With r²SCAN+rVV10, we obtain for Ba₃Sn₂GeF₁₈ (space group R32) (remark: doubtful: it includes the strain energy of another functional's geometry) a formation energy from the elements of -3.37 eV atom⁻¹. Calculations on a freestanding sheet of SnMoS₄ (biaxially strained in plane by +1.6%) with GGA-PBEsol (remark: doubtful: the gap is so narrow that the bands may be crossed or inverted) yield a computed electronic band gap of 0.10 eV. Calculations on RuNiF₆ (space group R3̄) with MACE-MPA-0 (machine-learned potential) (remark: without LO-TO splitting) yield a highest optical phonon frequency at Γ of 589 cm-1. With r²SCAN, we obtain for Ca2LuAu7P3 (space group I-4m2) a volume per atom of 19.8 Å3/atom. Calculations on β-NbPt₃ ((010) biaxial strain, ε = -1.2%) with PET-OMat-S (machine-learned potential) yield a volume per atom of 15.7 Å3/atom. As measured, unstrained NbPt3 (P21/m) has a volume of 15.35 Å³/atom (diffraction). Calculations on CO₂-III (space group Cmce) (under an applied pressure of 4 GPa) with rev-vdW-DF2 yield a volume per atom of 11.5 Å3/atom. Experiment gives CO2 (Pa-3) at ambient pressure a volume of 14.82 Å³/atom (150 K, diffraction). Calculations on KLi₂AcBi₂ (space group P3̄m1) with SevenNet-0 (machine-learned potential) yield a lowest optical phonon frequency at Γ (imaginary shown as negative) of 49.18 cm-1. Calculations on MgZr₂Pt₉ (space group P4/mmm) ((110) in-plane biaxial strain of +2%, no out-of-plane cell relaxation) with EAM (force field) yield a strain energy per atom of 13.07 meV/atom and a mean in-plane stress σ∥ (positive = tensile) of 5.843 GPa. Calculations on PdGa2F8 (space group C2/m) (at 2 GPa) with SCAN0 yield a computed electronic band gap of 3.96 eV. Calculations on Ta₅Mo₂ (space group C2/m) with vdW-DF-cx yield a volume per atom of 17.0 Å3/atom. With r²SCAN, we obtain for Co₂PtPd (space group P4/mmm) a volume per atom of 13.3 Å3/atom. With HSE, we obtain for PuSi2 (space group P6/mmm) (remark: not the ground state) a computed electronic band gap of 0.00 eV. With HSE, we obtain for LiAgC₂ (space group P6̄m2) a computed lowest direct bandgap of 3.439 eV and a hole eff. mass (directional harmonic avg.) of 1.247 m_e. Calculations on BaZrTi₂O₇ (space group C2) with MACE-MPA-0+D3(BJ) (machine-learned potential) yield a formation energy from the elements of -3.28 eV atom⁻¹. Calculations on MgHg₂Hf₃Ti₃Ag₃ (space group Cmm2) (uniaxially strained by -0.5% along [010]) with r²SCAN+SOC yield a density of states within about 0.4 eV of the Fermi energy of 0.568 states/eV per atom. With GGA-PBEsol, we obtain for RbPrSe₂ (space group R3̄m) (under an applied pressure of 1.5 GPa) a volumetric change of -3.646 %.